Computed values

| Formula | Symmetry | System | Theory | Remark | Result | experiment |
|---|---|---|---|---|---|---|
| monoclinic Ge2Si3 | C2/m, no. 12 | +2.4% biaxial strain parallel to (001), zero out-of-plane strain | Tersoff (force field) | - | energy relative to the unstrained cell 14.91 meV/atom; mean in-plane stress, positive in tension 4.498 GPa | - |
| orthorhombic PHF2 | P2_12_12_1, no. 19 | under biaxial strain of -2% in the (001) plane | r2SCAN+D3(BJ) | - | longest distance from F to its first shell of neighbours 1.613 Å; strain normal to the (001) plane 0.620 % | - |
| monoclinic Mg2HgS2Se | Cm, no. 8 | - | MACE-MPA-0 (machine-learned potential) | - | bulk modulus 50 GPa | - |
| orthorhombic NaYZr2O6 | Amm2, no. 38 | - | PBE0 | - | computed smallest direct gap 6.093 eV | - |
| trigonal ScTaInC | P-3m1, no. 164 | P3m1 configuration, 0% heteroatomic pairs | PBE | - | density of states within about 0.4 eV of the Fermi level 0.403 states/eV per atom | - |
| tetragonal BaCaHf2O6 | P4/mmm, no. 123 | - | SevenNet-0 (machine-learned potential) | without LO-TO splitting | top optical phonon 786 cm⁻¹ | - |
| ZrTe2 | P63/mmc | - | LDA | - | bulk modulus 35 GPa | - |
| orthorhombic Ti2VMn2Zn3 | Amm2, no. 38 | +3% biaxial strain parallel to (001), zero out-of-plane strain | revPBE | doubtful | density of states within about 0.2 eV of the Fermi level 0.772 states/eV per atom; spin polarisation near the Fermi level 3.92 %; largest spin moment on one atom 2.714 μB | - |
| BaSnP2O8 | P-3m1 | - | PBEsol | - | mean electron mass 0.58 electron masses | - |
| tetragonal Sr2ZrTiO6 | I4/m, no. 87 | - | PBEsol | - | energy relative to the P4/mmm structure -35.18 meV/atom | - |
| Pt | Fm-3m | - | PBE | - | density of states within about 0.2 eV of the Fermi level 1.887 states/eV per atom; mean Fermi velocity 4.044 10⁵ m/s; shear modulus (Hill average) 56.02 GPa; Young's modulus (Hill average) 156.4 GPa; elastic constant C11 308.6 GPa; elastic constant C12 220.7 GPa | shear modulus = 61 GPa (fcc, commercial purity), Young's modulus = 172 GPa (fcc), C11 = 347 GPa (cubic, single crystal, 298 K), C12 = 245.8 GPa (single crystal, 300 K, inelastic X-ray scattering) |
| trigonal InAl2P3 | P3m1, no. 156 | at 8 gigapascals | PBE | - | mean electron mass 0.34 electron masses | - |
| rhombohedral YCl | R-3m, no. 166 | - | PBE+D3(BJ) | - | volume 27.4 Å³ per atom | - |
| hexagonal TiSiC2 | P6_3mc, no. 186 | - | r2SCAN | doubtful | hole mass (harmonic mean over directions) 1.561 m_e | - |
| trigonal NbMoS3Se | P3m1, no. 156 | - | MACE-MPA-0 (machine-learned potential) | doubtful: it includes the strain energy of another functional's geometry | energy of formation -0.86 eV per atom | - |
| GaP | - | - | r2SCAN | - | computed smallest direct gap 2.280 eV | smallest direct gap = 2.78 eV (E0 end point of the alloy series) |
| body-centered tetragonal In | - | - | r2SCAN | - | volume 26.7 Å³ per atom | volume = 25.49 Å³/atom (diffraction) |
| cubic Na2O | Fm-3m, no. 225 | [001], [110] shear strain component = +1.5% | LDA | doubtful | hole mass (harmonic mean over directions) 1.503 m_e | - |
| orthorhombic WMoS4 | Pmma, no. 51 | - | GFN1-xTB (tight binding) | doubtful: it relaxed to a cell whose proportions differ from the given one's by over 8% | mean electron mass 0.76 electron masses | - |
| Ca7MnIr2O12 | R32 | - | PBE+U | - | lattice constant a 9.361 Å; lattice constant c 11.17 Å | - |
| cubic AlF3 | - | - | LDA | - | computed smallest direct gap 8.512 eV | AlF3 (R-3c): band gap = 11.0 eV (approximate value) |
| orthorhombic In3AlAs2P2 | Amm2, no. 38 | - | PBE | - | energy of formation -0.30 eV per atom | - |
| orthorhombic NaCuVO4 | Cmcm, no. 63 | - | LAK | - | computed band gap 0.60 eV | - |
| K2TeOF4 | Cmcm | - | r2SCAN | - | computed band gap 5.44 eV | - |